{"compound": "AgCuTi2", "space_group": "#123", "method": "GGA-PBEsol", "bulk modulus [GPa]": 133}
{"compound": "α-tin", "space_group": "#227", "system": "+2.25% (110) biaxial strain", "method": "GGA-PBEsol", "bulk modulus [GPa]": 36, "experimental value": "unstrained Sn (diamond cubic (alpha), Fd-3m): bulk modulus 43 GPa"}